Relaxed structures from a DFT study of interstitial Mn in BN (F-43m)

They can include metastable forms and reference structures, such as a clean host or a free molecule. Learned potentials proposed many of the starting structures, and made any amorphous part.

A periodic cell (B64MnN64, charge +3), relaxed in r2SCAN with forces of up to 0.70 eV/Å left:
129
Lattice="-7.2194 0 7.2194 0 7.2194 7.2194 -7.2194 7.2194 0" pbc="T T T"
B -3.605 1.805 1.806
B -0.035 1.772 1.772
B -5.409 3.618 1.812
B -1.816 3.596 1.8
B -7.221 5.421 1.807
B -3.604 5.421 1.821
B -5.429 7.21 1.799
N -2.711 2.704 2.703
N -4.509 4.517 2.708
N -6.322 6.316 2.703
N -8.135 8.109 2.697
B -0.086 3.545 3.543
B -5.481 8.941 3.543
B -5.409 1.812 3.618
B -1.817 1.798 3.596
B -7.214 3.617 3.618
B -3.612 3.611 3.611
B -8.997 5.449 3.614
B -5.415 5.414 3.61
B -1.817 5.413 3.614
B -10.797 7.247 3.613
B -7.227 7.209 3.597
B -3.612 7.209 3.614
N -4.509 2.71 4.516
N -6.316 4.517 4.515
N -2.708 4.511 4.511
N -8.106 6.341 4.525
N -4.514 6.318 4.511
N -9.904 8.139 4.524
N -6.334 8.107 4.5
N -8.139 9.911 4.501
B -5.655 10.59 5.291
B -7.219 1.805 5.423
B -3.605 1.821 5.421
B -5.415 3.611 5.414
B -1.816 3.614 5.413
B -7.204 5.421 5.422
B -3.612 5.414 5.414
B -0.039 5.435 5.435
B -5.412 7.21 5.413
B -1.81 7.216 5.422
B -8.97 7.275 5.423
B -7.252 8.993 5.397
B -3.591 8.988 5.436
B -8.997 3.615 5.451
B -12.631 7.247 5.451
B -10.614 5.618 5.623
N -6.321 2.705 6.314
N -8.105 4.525 6.341
N -4.513 4.512 6.317
N -6.31 6.324 6.322
N -2.711 6.316 6.316
N -11.719 8.14 6.34
N -8.098 8.147 6.336
N -4.514 8.123 6.315
N -9.922 9.935 6.322
N -6.337 9.909 6.334
N -8.122 11.731 6.315
N -9.807 6.439 6.436
B -5.43 1.798 7.21
B -10.795 3.613 7.248
B -7.226 3.597 7.21
B -3.612 3.614 7.21
B -12.63 5.449 7.248
B -5.412 5.413 7.21
B -1.809 5.42 7.218
B -7.195 7.23 7.23
B -3.606 7.217 7.218
B -0.012 7.216 7.216
B -9.015 9.05 7.23
B -5.395 9.017 7.235
B -1.809 9.013 7.218
B -7.228 10.849 7.236
B -8.97 5.423 7.275
B -10.821 7.275 7.275
N -8.135 2.698 8.108
N -9.903 4.524 8.139
N -6.333 4.502 8.106
N -11.72 6.342 8.139
N -8.099 6.336 8.145
N -4.513 6.317 8.12
N -13.548 8.109 8.109
N -9.91 8.147 8.145
N -6.301 8.133 8.13
N -2.713 8.117 8.117
N -11.743 9.912 8.104
N -8.113 9.943 8.131
N -4.508 9.936 8.12
N -9.928 11.732 8.121
N -6.309 11.737 8.119
N -8.127 13.532 8.117
B -5.481 3.544 8.941
B -7.251 5.399 8.993
B -3.593 5.433 8.989
B -9.014 7.232 9.049
B -5.396 7.235 9.016
B -1.81 7.215 9.016
B -10.846 8.994 8.994
B -7.206 9.039 9.038
B -9.01 10.85 9.017
N -11.778 11.688 9.837
N -8.138 4.503 9.91
N -9.921 6.324 9.933
N -6.338 6.334 9.906
N -11.742 8.107 9.911
N -8.114 8.133 9.942
N -4.51 8.12 9.935
N -13.573 9.892 9.89
N -9.913 9.908 9.907
N -6.311 9.934 9.933
N -8.125 11.736 9.935
N -9.937 13.527 9.934
B -5.652 5.295 10.591
B -10.949 10.596 10.594
B -7.229 7.236 10.85
B -9.01 9.017 10.851
N -8.123 6.316 11.73
N -9.929 8.123 11.731
N -6.309 8.12 11.736
N -11.782 9.84 11.684
N -8.125 9.936 11.738
N -13.627 11.683 11.683
Mn -11.663 11.806 11.805
N -9.817 11.859 11.861
N -11.608 13.648 11.857
N -8.128 8.117 13.53
N -9.935 9.934 13.527
N -13.529 13.527 13.527
N -11.606 11.856 13.647

A periodic cell (B64MnN64, charge +3, net moment 2 μB), relaxed in r2SCAN with forces of up to 0.17 eV/Å left:
129
Lattice="-7.2194 0 7.2194 0 7.2194 7.2194 -7.2194 7.2194 0" pbc="T T T"
B -0.017 0.008 0.007
B -1.809 1.8 0.008
B -3.596 3.593 0.036
B -5.448 5.44 0.041
B -1.808 0.01 1.8
B -3.61 1.806 1.817
B -0.03 1.786 1.789
B -5.42 3.616 1.824
B -1.827 3.599 1.803
B -7.227 5.428 1.817
B -3.619 5.419 1.819
B -5.432 7.218 1.808
N -2.716 2.709 2.71
N -4.518 4.518 2.712
N -6.324 6.324 2.711
N -8.133 8.122 2.707
B -3.573 0.048 3.612
B -5.415 1.813 3.623
B -1.812 1.813 3.606
B -7.219 3.618 3.621
B -3.619 3.614 3.616
B -0.076 3.557 3.571
B -5.421 5.418 3.616
B -1.827 5.417 3.617
B -8.992 5.454 3.599
B -7.222 7.225 3.607
B -3.619 7.215 3.619
B -5.46 8.984 3.581
N -4.515 2.711 4.52
N -6.324 4.519 4.518
N -2.715 4.516 4.515
N -8.113 6.341 4.52
N -4.52 6.323 4.515
N -6.325 8.128 4.514
N -9.904 8.15 4.523
N -8.134 9.924 4.515
B -7.224 1.808 5.427
B -3.61 1.827 5.426
B -5.421 3.614 5.416
B -1.821 3.62 5.42
B -7.213 5.423 5.421
B -3.619 5.419 5.417
B -0.05 5.449 5.443
B -5.417 7.218 5.418
B -1.817 7.222 5.429
B -8.974 7.278 5.425
B -7.245 9.008 5.414
B -3.591 8.999 5.442
B -9.002 3.608 5.453
B -10.597 5.656 5.544
B -12.636 7.263 5.464
B -5.545 10.695 5.545
N -6.326 2.708 6.317
N -8.12 4.523 6.333
N -4.519 4.516 6.319
N -6.319 6.326 6.322
N -2.716 6.322 6.32
N -11.729 8.146 6.346
N -8.11 8.143 6.334
N -4.519 8.129 6.322
N -9.928 9.939 6.326
N -8.13 11.738 6.325
N -9.833 6.407 6.426
N -6.367 9.887 6.366
B -5.432 1.806 7.218
B -7.233 3.6 7.211
B -3.617 3.618 7.212
B -5.42 5.417 7.209
B -1.812 5.429 7.222
B -7.21 7.227 7.229
B -3.609 7.224 7.22
B -9.027 9.044 7.231
B -8.989 5.418 7.268
B -10.833 7.266 7.271
B -5.408 9.003 7.259
B -7.251 10.848 7.258
N -8.137 2.705 8.118
N -9.93 4.519 8.126
N -6.34 4.506 8.105
N -11.736 6.328 8.129
N -8.119 6.33 8.137
N -4.519 6.323 8.121
N -13.55 8.12 8.119
N -9.924 8.139 8.142
N -6.316 8.125 8.138
N -2.716 8.124 8.124
N -11.744 9.918 8.11
N -8.127 9.937 8.136
N -4.518 9.926 8.134
N -9.93 11.739 8.122
N -6.331 11.739 8.137
N -8.13 13.541 8.125
B -5.478 3.548 8.946
B -7.274 5.401 8.982
B -3.593 5.447 8.982
B -9.03 7.226 9.046
B -5.403 7.24 9.015
B -10.848 8.997 8.999
B -7.217 9.035 9.044
B -9.008 10.851 9.012
N -11.771 11.695 9.824
N -8.145 4.508 9.916
N -9.935 6.323 9.933
N -6.362 6.348 9.89
N -11.742 8.123 9.924
N -8.122 8.127 9.941
N -4.515 8.12 9.94
N -13.562 9.912 9.912
N -9.898 9.895 9.894
N -6.32 9.932 9.939
N -8.129 11.741 9.934
N -9.937 13.539 9.932
B -5.714 5.292 10.539
B -10.834 10.644 10.636
B -7.242 7.241 10.853
B -9.007 9.009 10.851
N -8.134 6.324 11.734
N -9.932 8.127 11.736
N -6.314 8.118 11.74
N -11.745 9.894 11.721
N -8.131 9.934 11.739
N -13.631 11.716 11.711
Mn -11.732 11.869 11.725
N -9.852 11.813 11.797
N -11.592 13.669 11.872
N -8.132 8.124 13.537
N -9.937 9.936 13.537
N -13.54 13.537 13.536
N -11.764 11.725 13.607

A periodic cell (B64MnN64, charge +1), relaxed in r2SCAN with forces of up to 0.27 eV/Å left:
129
Lattice="-7.2194 0 7.2194 0 7.2194 7.2194 -7.2194 7.2194 0" pbc="T T T"
B -3.592 3.596 0.035
B -0.009 1.794 1.788
B -1.804 3.602 1.809
B -3.609 5.414 1.813
B -5.421 7.217 1.802
N -2.713 2.703 2.699
N -4.516 4.509 2.701
N -6.321 6.311 2.698
N -8.126 8.116 2.695
B -3.592 0.04 3.582
B -1.82 1.795 3.599
B -3.615 3.606 3.604
B -0.052 3.577 3.584
B -8.996 5.438 3.594
B -5.42 5.41 3.604
B -1.812 5.407 3.609
B -7.228 7.207 3.598
B -3.618 7.213 3.609
B -5.449 8.977 3.578
N -4.518 2.704 4.505
N -6.323 4.508 4.506
N -2.714 4.505 4.507
N -8.122 6.318 4.506
N -4.521 6.312 4.506
N -9.927 8.122 4.503
N -6.347 8.094 4.503
N -8.157 9.893 4.503
B -5.689 10.572 5.338
B -3.618 1.802 5.408
B -8.992 3.577 5.429
B -5.418 3.606 5.409
B -1.822 3.598 5.412
B -7.219 5.409 5.412
B -3.615 5.41 5.408
B -9.017 7.23 5.407
B -5.426 7.207 5.41
B -1.809 7.212 5.413
B -7.272 8.975 5.412
B -3.629 8.996 5.429
B -7.251 12.606 5.431
B -10.664 5.396 5.654
N -6.32 2.704 6.311
N -8.116 4.505 6.322
N -4.517 4.509 6.311
N -6.325 6.311 6.314
N -2.713 6.313 6.307
N -11.737 8.119 6.31
N -8.139 8.108 6.318
N -4.524 8.107 6.322
N -9.938 9.919 6.314
N -8.146 11.719 6.329
N -9.877 6.365 6.351
N -6.373 9.867 6.372
B -5.423 1.798 7.21
B -7.219 3.601 7.217
B -3.616 3.606 7.209
B -12.621 5.431 7.241
B -5.418 5.412 7.208
B -1.807 5.413 7.209
B -10.839 7.239 7.239
B -7.225 7.212 7.218
B -3.61 7.22 7.206
B -9.037 9.023 7.22
B -5.421 9.005 7.234
B -1.806 9.014 7.214
B -7.242 10.825 7.237
B -8.993 5.407 7.256
N -8.125 2.701 8.111
N -9.906 4.506 8.144
N -6.324 4.51 8.112
N -11.732 6.333 8.138
N -8.121 6.315 8.127
N -4.512 6.328 8.1
N -13.541 8.115 8.109
N -9.935 8.125 8.125
N -6.327 8.121 8.117
N -2.709 8.12 8.11
N -11.739 9.921 8.112
N -8.133 9.924 8.124
N -4.516 9.921 8.116
N -9.921 11.734 8.102
N -6.318 11.728 8.112
N -8.12 13.533 8.108
B -5.434 3.598 8.993
B -7.237 5.404 9.011
B -3.577 5.446 8.97
B -9.034 7.217 9.03
B -1.796 7.225 9.007
B -5.415 7.254 8.985
B -10.845 9.009 9.01
B -7.228 9.025 9.027
B -3.611 9.032 9.011
B -9.008 10.835 8.999
B -5.418 10.828 9.019
B -7.215 12.634 9.012
N -11.71 11.765 9.819
N -8.131 4.506 9.916
N -9.93 6.316 9.929
N -6.361 6.348 9.877
N -11.741 8.111 9.915
N -8.133 8.121 9.927
N -4.513 8.142 9.898
N -13.547 9.919 9.91
N -9.91 9.903 9.899
N -6.324 9.928 9.918
N -8.119 11.733 9.913
N -9.919 13.544 9.911
B -5.359 5.659 10.636
B -10.69 10.83 10.693
B -7.243 7.232 10.833
B -9.019 9.008 10.837
B -5.421 9.032 10.819
B -7.219 10.828 10.824
N -11.787 13.671 11.637
N -8.126 6.309 11.726
N -9.935 8.118 11.728
N -6.337 8.136 11.721
N -8.118 9.916 11.728
N -9.831 11.723 11.735
N -11.829 9.803 11.758
N -13.692 11.602 11.793
Mn -11.783 11.743 11.767
B -5.44 7.244 12.619
B -7.222 9.022 12.631
N -8.124 8.116 13.526
N -9.935 9.92 13.529
N -13.53 13.519 13.517
N -11.622 11.808 13.675
B -7.219 7.211 14.426

A periodic cell (B64MnN64, charge -1, net moment 2 μB), relaxed in r2SCAN with forces of up to 0.32 eV/Å left:
129
Lattice="-7.2194 0 7.2194 0 7.2194 7.2194 -7.2194 7.2194 0" pbc="T T T"
B -3.603 3.594 0.049
B -5.433 5.432 0.055
B -3.609 1.81 1.807
B -5.42 3.61 1.816
B -1.794 3.611 1.826
B -7.227 5.42 1.821
B -3.606 5.412 1.817
B -9.018 7.225 1.807
N -2.702 2.707 2.712
N -4.514 4.512 2.713
N -6.32 6.324 2.713
N -8.115 8.128 2.707
B -3.602 0.028 3.59
B -3.606 3.608 3.612
B -9.015 5.414 3.613
B -5.417 5.419 3.611
B -1.8 5.413 3.614
B -7.216 7.23 3.616
B -9.028 9.017 3.618
B -7.231 10.824 3.658
N -4.514 2.707 4.508
N -6.316 4.512 4.509
N -2.709 4.512 4.514
N -8.116 6.324 4.512
N -4.511 6.321 4.509
N -9.924 8.122 4.507
N -6.315 8.129 4.511
N -8.148 9.9 4.521
B -8.995 3.592 5.428
B -5.415 3.607 5.414
B -7.217 5.415 5.417
B -3.608 5.42 5.414
B -0.049 5.423 5.442
B -9.03 7.22 5.416
B -5.415 7.231 5.411
B -10.832 9.012 5.41
B -7.235 9.007 5.424
B -9.033 10.824 5.426
B -10.578 5.208 5.705
B -5.701 10.945 5.709
N -6.314 2.701 6.312
N -8.1 4.506 6.326
N -4.511 4.513 6.309
N -6.316 6.321 6.309
N -2.707 6.328 6.309
N -11.736 8.109 6.301
N -8.132 8.111 6.317
N -4.512 8.133 6.305
N -9.936 9.919 6.313
N -9.895 6.338 6.357
N -6.371 9.865 6.394
N -8.166 11.737 6.352
B -9.023 1.807 7.219
B -7.213 3.61 7.218
B -3.608 3.607 7.212
B -9.011 5.402 7.24
B -5.415 5.421 7.208
B -1.811 5.42 7.222
B -14.431 7.224 7.218
B -10.835 7.218 7.218
B -7.224 7.215 7.214
B -3.607 7.239 7.203
B -12.631 9.013 7.208
B -9.034 9.016 7.215
B -5.417 9.012 7.235
B -7.26 10.831 7.26
N -8.115 2.709 8.126
N -6.325 4.514 8.101
N -11.735 6.33 8.143
N -8.121 6.313 8.122
N -4.507 6.343 8.083
N -13.534 8.127 8.123
N -9.928 8.112 8.111
N -6.326 8.126 8.11
N -2.701 8.128 8.118
N -11.73 9.915 8.102
N -8.135 9.919 8.128
N -4.513 9.91 8.146
N -9.91 11.736 8.094
N -8.12 13.545 8.123
N -9.911 4.505 8.157
N -6.343 11.736 8.158
B -5.412 3.624 8.991
B -7.234 5.41 9.012
B -3.58 5.429 8.963
B -12.63 7.223 9.029
B -9.028 7.211 9.021
B -5.418 7.256 8.983
B -14.428 9.038 9.035
B -10.826 9.002 8.999
B -7.223 9.024 9.024
B -9.012 10.833 9.007
N -11.701 11.769 9.749
N -6.373 6.36 9.85
N -8.114 4.511 9.939
N -9.924 6.313 9.928
N -11.729 8.107 9.907
N -8.123 8.117 9.915
N -4.51 8.152 9.896
N -13.524 9.947 9.935
N -9.876 9.895 9.865
N -6.323 9.928 9.925
N -8.12 11.733 9.924
N -9.914 13.54 9.915
B -5.304 5.664 10.546
B -10.755 10.697 10.738
B -10.824 7.219 10.823
B -7.234 7.226 10.823
B -12.614 9.024 10.819
B -9.005 9.006 10.822
B -5.418 9.028 10.82
B -7.221 10.828 10.829
N -11.633 9.826 11.616
N -11.813 13.689 11.575
N -8.135 6.328 11.732
N -9.91 8.109 11.724
N -6.339 8.139 11.72
N -8.107 9.911 11.728
N -9.815 11.699 11.741
Mn -11.834 11.774 11.757
N -13.73 11.654 11.894
B -9.021 7.226 12.628
B -5.426 7.223 12.59
B -10.823 9.026 12.611
B -7.22 9.021 12.627
N -8.118 8.124 13.538
N -9.927 9.918 13.538
N -13.537 13.542 13.535
N -11.767 11.71 13.732

A periodic cell (B64MnN64, charge -3), relaxed in r2SCAN with forces of up to 0.48 eV/Å left:
129
Lattice="-7.2194 0 7.2194 0 7.2194 7.2194 -7.2194 7.2194 0" pbc="T T T"
B -0.066 0.061 0.049
B -3.569 3.552 0.049
B -5.604 5.574 0.141
B -3.617 1.821 1.796
B -3.62 5.421 1.801
B -9.037 7.217 1.821
B -5.418 7.237 1.819
N -2.705 2.714 2.707
N -4.516 4.516 2.707
N -6.325 6.323 2.719
N -8.122 8.128 2.712
B -3.57 0.032 3.555
B -3.606 3.615 3.607
B -0.008 3.6 3.595
B -5.418 5.417 3.607
B -7.225 7.225 3.615
B -9.019 9.031 3.621
N -4.509 2.719 4.504
N -6.318 4.513 4.511
N -2.707 4.514 4.512
N -8.123 6.315 4.513
N -4.512 6.318 4.511
N -9.902 8.142 4.504
N -6.316 8.122 4.51
N -8.135 9.913 4.511
B -5.26 0.123 5.246
B -5.413 3.606 5.412
B -7.224 5.413 5.417
B -3.603 5.416 5.415
B -9.031 7.213 5.42
B -5.414 7.228 5.415
B -10.812 9.036 5.412
B -7.22 9.031 5.417
B -9.018 10.821 5.421
B -5.351 10.765 5.42
B -0.061 5.436 5.497
B -10.704 5.245 5.561
N -6.315 2.708 6.313
N -8.113 4.505 6.317
N -4.511 4.514 6.315
N -9.887 6.3 6.338
N -6.316 6.319 6.315
N -2.709 6.318 6.32
N -8.123 8.12 6.317
N -4.508 8.122 6.315
N -11.705 8.162 6.298
N -9.922 9.932 6.315
N -6.314 9.91 6.319
N -8.155 11.705 6.336
B -9.013 1.797 7.217
B -7.217 3.607 7.224
B -9.015 5.413 7.235
B -5.414 5.416 7.225
B -10.866 7.181 7.184
B -7.225 7.224 7.221
B -3.607 7.224 7.225
B -12.629 9.019 7.211
B -9.028 9.02 7.22
B -5.415 9.032 7.222
B -10.825 10.824 7.223
B -7.206 10.837 7.213
B -9.029 12.631 7.238
N -8.118 2.709 8.124
N -9.91 4.508 8.146
N -6.316 4.512 8.119
N -8.12 6.319 8.121
N -4.513 6.32 8.12
N -9.933 8.114 8.113
N -6.322 8.126 8.114
N -2.708 8.126 8.124
N -13.543 8.152 8.142
N -11.728 9.924 8.114
N -8.126 9.921 8.12
N -4.511 9.913 8.14
N -9.933 11.727 8.124
N -11.752 6.342 8.165
N -6.347 11.72 8.168
N -8.177 13.548 8.177
B -9.024 3.62 9.029
B -7.233 5.42 9.025
B -9.03 7.221 9.02
B -5.42 7.236 9.023
B -14.431 9.031 9.028
B -10.827 9.018 9.018
B -7.226 9.027 9.022
B -12.631 10.824 9.026
B -9.026 10.822 9.025
B -5.424 10.833 9.018
B -10.826 12.634 9.031
B -7.245 12.633 9.044
N -8.143 4.513 9.905
N -9.929 6.319 9.925
N -6.349 6.334 9.888
N -11.729 8.124 9.929
N -8.127 8.122 9.921
N -4.504 8.175 9.874
N -13.537 9.906 9.901
N -9.924 9.92 9.917
N -6.322 9.936 9.919
N -11.721 11.729 9.901
N -8.132 11.727 9.936
N -9.909 13.541 9.908
B -9.018 5.418 10.83
B -5.435 5.438 10.766
B -10.824 7.222 10.825
B -7.214 7.211 10.842
B -12.627 9.027 10.817
B -9.022 9.021 10.822
B -5.417 9.039 10.808
B -10.832 10.838 10.831
B -7.224 10.825 10.825
B -9.034 12.629 10.83
N -11.74 13.748 11.469
N -13.608 11.631 11.577
N -8.139 6.324 11.734
N -9.922 8.115 11.726
N -6.332 8.16 11.709
N -11.71 9.889 11.694
N -8.112 9.918 11.725
N -9.886 11.71 11.712
B -9.018 7.222 12.636
B -10.811 9.02 12.628
B -7.217 9.016 12.629
B -9.011 10.805 12.631
Mn -12.568 12.709 12.745
N -8.143 8.147 13.54
N -9.871 9.872 13.546
N -11.494 11.455 13.515
N -13.804 13.56 13.763

A periodic cell (B64MnN64, charge -2, net moment 1 μB), relaxed in r2SCAN with forces of up to 0.39 eV/Å left:
129
Lattice="-7.2194 0 7.2194 0 7.2194 7.2194 -7.2194 7.2194 0" pbc="T T T"
B -0.126 0.125 0.125
B -5.662 5.603 0.204
B -1.84 0.015 1.842
B -3.62 1.829 1.796
B -7.258 5.42 1.838
B -3.626 5.423 1.798
B -5.425 7.24 1.822
N -2.707 2.727 2.706
N -4.517 4.519 2.708
N -6.33 6.326 2.722
N -8.129 8.143 2.72
B -3.568 0.008 3.57
B -5.412 1.817 3.596
B -1.794 1.83 3.622
B -3.608 3.62 3.609
B -5.418 5.42 3.608
B -1.796 5.422 3.626
B -7.226 7.23 3.616
N -4.507 2.718 4.506
N -6.316 4.511 4.509
N -2.708 4.519 4.516
N -8.12 6.317 4.509
N -4.51 6.318 4.51
N -9.903 8.145 4.503
N -6.313 8.121 4.507
N -8.112 9.939 4.514
B -5.256 0.061 5.269
B -7.208 1.794 5.42
B -5.411 3.607 5.413
B -10.75 5.365 5.396
B -7.22 5.414 5.412
B -3.608 5.419 5.42
B -9.023 7.222 5.412
B -5.411 7.224 5.412
B -1.82 7.241 5.427
B -10.812 9.038 5.415
B -7.213 9.035 5.412
B -9.021 10.832 5.427
B -0.228 5.598 5.676
N -6.314 2.708 6.313
N -8.117 4.508 6.309
N -4.51 4.511 6.316
N -9.915 6.308 6.31
N -6.313 6.316 6.312
N -2.723 6.325 6.33
N -11.706 8.145 6.299
N -8.115 8.12 6.311
N -4.507 8.121 6.311
N -9.919 9.926 6.314
N -6.3 9.92 6.3
N -8.197 11.709 6.368
B -9.036 1.83 7.217
B -5.417 1.796 7.21
B -7.22 3.609 7.221
B -9.026 5.414 7.218
B -5.411 5.413 7.222
B -10.861 7.193 7.197
B -7.216 7.22 7.217
B -3.614 7.23 7.228
B -9.019 9.016 7.217
B -5.411 9.035 7.213
B -10.823 10.819 7.218
B -7.212 10.841 7.212
B -9.057 12.638 7.262
N -8.129 2.727 8.127
N -9.931 4.522 8.116
N -6.31 4.508 8.115
N -8.115 6.314 8.114
N -4.509 6.317 8.119
N -9.922 8.106 8.108
N -6.311 8.12 8.114
N -2.72 8.144 8.128
N -11.721 9.91 8.103
N -8.114 9.911 8.116
N -4.515 9.939 8.112
N -9.934 11.721 8.127
N -11.758 6.352 8.168
N -13.556 8.174 8.159
N -6.363 11.716 8.188
N -8.216 13.569 8.216
B -7.216 1.828 9.037
B -9.027 3.634 9.027
B -7.216 5.414 9.026
B -9.019 7.211 9.021
B -5.409 7.222 9.024
B -10.818 9.004 9.008
B -7.214 9.016 9.022
B -12.618 10.807 9.009
B -9.014 10.814 9.017
B -5.425 10.835 9.021
B -10.812 12.626 9.016
N -8.116 4.521 9.928
N -9.923 6.314 9.922
N -6.31 6.308 9.912
N -11.723 8.111 9.916
N -8.107 8.105 9.923
N -4.503 8.145 9.903
N -13.53 9.898 9.892
N -9.9 9.899 9.901
N -6.313 9.926 9.919
N -11.676 11.704 9.867
N -8.126 11.721 9.932
N -9.915 13.543 9.914
B -5.383 5.369 10.741
B -10.82 7.215 10.821
B -12.616 9.002 10.799
B -9.006 9.004 10.82
B -14.399 10.826 10.82
B -10.795 10.797 10.797
B -7.216 10.819 10.825
B -9.014 12.625 10.814
B -7.196 7.192 10.862
N -13.364 11.523 11.519
N -11.597 13.572 11.589
N -9.918 8.112 11.722
N -6.297 8.141 11.709
N -11.668 9.828 11.665
N -8.103 9.91 11.721
N -9.869 11.705 11.676
N -8.169 6.351 11.756
B -10.799 9.002 12.617
B -12.544 10.703 12.551
B -9.008 10.808 12.62
Mn -12.845 12.734 12.822
N -11.528 11.517 13.361
N -9.893 9.899 13.531
N -8.162 8.174 13.556
N -13.891 13.6 13.883
B -10.819 10.824 14.4

A periodic cell (B64MnN64, net moment 1 μB), relaxed in r2SCAN with forces of up to 0.32 eV/Å left:
129
Lattice="-7.2194 0 7.2194 0 7.2194 7.2194 -7.2194 7.2194 0" pbc="T T T"
B -1.793 0.013 1.78
B -1.809 3.609 1.798
B -3.609 5.416 1.807
N -2.714 2.706 2.695
N -4.516 4.511 2.7
N -6.319 6.312 2.694
N -8.125 8.119 2.688
B -3.572 0.05 3.591
B -1.819 1.795 3.597
B -3.614 3.607 3.602
B -0.063 3.567 3.589
B -5.419 5.412 3.602
B -1.809 5.407 3.608
B -8.976 5.455 3.591
B -7.23 7.205 3.598
B -3.619 7.217 3.609
B -5.459 8.963 3.589
N -4.515 2.705 4.506
N -6.321 4.51 4.506
N -2.714 4.504 4.508
N -8.112 6.329 4.508
N -4.522 6.312 4.508
N -9.916 8.134 4.506
N -6.366 8.072 4.504
N -8.172 9.879 4.505
B -5.747 10.497 5.334
B -5.418 0.017 5.408
B -3.614 1.804 5.412
B -9.009 3.607 5.409
B -5.418 3.608 5.41
B -1.823 3.592 5.415
B -7.221 5.412 5.413
B -3.615 5.412 5.408
B -9.014 7.232 5.418
B -5.433 7.203 5.416
B -1.811 7.214 5.407
B -7.284 8.961 5.421
B -3.664 8.997 5.425
B -7.249 12.582 5.425
B -10.743 5.495 5.549
N -6.319 2.707 6.31
N -8.121 4.512 6.318
N -4.517 4.509 6.312
N -6.327 6.307 6.321
N -2.712 6.314 6.305
N -9.877 6.368 6.346
N -11.733 8.125 6.318
N -8.143 8.103 6.331
N -4.53 8.091 6.338
N -9.939 9.918 6.32
N -8.154 11.714 6.337
N -6.405 9.842 6.409
B -5.419 1.802 7.215
B -10.82 3.625 7.222
B -7.223 3.608 7.215
B -3.614 3.608 7.215
B -12.618 5.426 7.222
B -9.006 5.418 7.241
B -5.418 5.411 7.215
B -1.807 5.413 7.207
B -10.828 7.239 7.24
B -7.225 7.207 7.231
B -3.613 7.218 7.208
B -9.039 9.02 7.231
B -5.428 8.998 7.243
B -7.247 10.817 7.245
N -8.129 2.706 8.104
N -9.912 4.513 8.134
N -6.322 4.509 8.118
N -11.73 6.334 8.134
N -8.118 6.311 8.136
N -4.51 6.329 8.101
N -13.54 8.115 8.104
N -9.934 8.128 8.136
N -6.326 8.113 8.131
N -2.709 8.127 8.101
N -11.737 9.923 8.117
N -8.132 9.918 8.131
N -4.519 9.927 8.11
N -9.916 11.736 8.1
N -6.317 11.727 8.109
N -8.117 13.536 8.101
B -7.227 1.799 9.003
B -5.425 3.601 9.007
B -7.226 5.403 9.028
B -3.57 5.455 8.967
B -12.636 7.217 9.017
B -9.03 7.216 9.037
B -5.414 7.243 9.002
B -10.843 9.02 9.028
B -7.227 9.018 9.035
B -3.61 9.037 9.005
B -9.003 10.831 9.001
B -5.416 10.829 9.013
B -7.208 12.635 9.005
N -11.694 11.772 9.808
N -8.137 4.502 9.914
N -9.93 6.315 9.93
N -6.33 6.342 9.9
N -11.742 8.108 9.915
N -8.129 8.117 9.937
N -4.507 8.14 9.904
N -13.553 9.912 9.907
N -9.903 9.916 9.9
N -6.319 9.926 9.92
N -8.106 11.738 9.905
N -9.905 13.56 9.903
B -5.286 5.641 10.644
B -10.603 10.962 10.642
B -7.228 7.219 10.837
B -9.027 9.017 10.837
B -5.415 9.028 10.821
B -7.217 10.83 10.821
N -8.124 6.304 11.726
N -9.941 8.122 11.728
N -6.323 8.128 11.724
N -8.118 9.922 11.725
N -9.808 11.778 11.706
N -11.69 13.657 11.701
N -11.921 9.724 11.817
N -13.741 11.544 11.818
Mn -11.846 11.617 11.751
B -7.221 9.024 12.627
N -8.125 8.12 13.519
N -9.945 9.933 13.511
N -13.53 13.518 13.51
N -11.622 11.841 13.646
B -7.217 7.211 14.416
B -9.033 9.028 14.418
